Computed values

| compound | space group | functional | atomic volume [Å3/atom] | experimental value |
|---|---|---|---|---|
| cubic Laves phase Pt2Pr | - | r²SCAN+rVV10 | 19.4 | volume = 19.09 Å³/atom (diffraction) |
| fersmite (Nb2CaO6) | - | PBE+D3 | 12.6 | volume = 12.41 Å³/atom (diffraction) |
| orthorhombic MgB4 | #62 | MS2 | 8.8 | volume = 9.04 Å³/atom (diffraction) |
| orthorhombic LuLa3Se6 | #58 | rVV10 | 28.1 | volume = 26.68 Å³/atom (193 K, diffraction) |